DFT results

We ran DFT (LDA) on La2GaGe2 [Cmcm] and found that its volume per atom is 23 Å3/atom.
When ZnMoO4 [R-3] is calculated with DFT-HSE06, the computed bandgap is 4.9 eV. As measured, ZnMoO4 (P2/c) has an optical gap of 3.17 eV (at an unstated temperature, by optical absorption, on a powder of microcrystals).